| formula | space group | system | theory | remark | result | observed |
|---|---|---|---|---|---|---|
| Sc3PdO | I4/mcm | - | DFT-PBEsol | - | frequency of the lowest Γ-point optical mode (negative values denote imaginary frequencies) -50.50 1/cm | - |
| perovskite KMgF3 | Pm-3m | - | mBJ | - | conduction-band effective mass 0.60 m0 | - |
| Cs2SrGe2Se2S2 | C2/m | - | mTASK | - | conduction-band effective mass 0.40 m0 | - |
| V2MoP3 | R32 | - | DFT-r2SCAN | - | formation energy from the elements -0.81 eV per atom | - |
| Rh10SnPb | C2/m | [100] axis strained uniaxially by -1% | DFT-r2SCAN | - | frequency of the lowest Γ-point optical mode (negative values denote imaginary frequencies) 70.82 1/cm | - |
| ordered Hg0.25Mg0.75Se | P-43m | - | DFT-HSE06 | - | calculated Eg 2.29 eV | - |
| ordered K0.4Na0.6H | C2/m | - | DFT-PBEsol | - | conduction-band effective mass 0.55 m0 | - |
| ZrS2 | P6_3mc | uniaxial [11-20] strain of +3%, laterally clamped | HSE06+D3 | - | calculated Eg 1.95 eV | unstrained ZrS2 (P-3m1): band gap 1.82 eV |
| Pr2CoCu3B4 | C222 | - | DFT-PBEsol | - | density of states N(E) averaged over approximately EF ± 0.4 eV 1.587 states/eV per atom; DOS spin polarization near EF 62.57 %; largest on-site spin moment 1.787 μ_B | - |
| V4CrMn | P4/mmm | - | SCAN+rVV10 | - | density of states N(E) averaged over approximately EF ± 0.2 eV 0.806 states/eV per atom | - |
| CdZn2In2O6 | R3m | - | r²SCAN+rVV10 | - | calculated Eg 0.85 eV | - |
| Sr2IrPdN2 | Pmmm | - | DFT (LDA) | - | calculated Eg 0.00 eV | - |
| Sr2NiAl | R3m | - | PET-OMat-S (machine-learned potential) | - | formation energy from the elements -0.19 eV per atom | - |
| PbGe2Te3 | Cm | - | DFT-r2SCAN | without LO-TO splitting | highest-frequency Γ mode without LO–TO splitting 156 1/cm | - |
| SnTiO3 | P21/m | - | DFT-r2SCAN | - | calculated Eg 2.33 eV | SnTiO3 (R-3): band gap 1.82 eV (powder, diffuse reflectance) |
| VRhGe | F-43m | - | DFT-PBEsol | - | frequency of the lowest Γ-point optical mode (negative values denote imaginary frequencies) 218.7 1/cm; Δn (ne − no) 0.000 | - |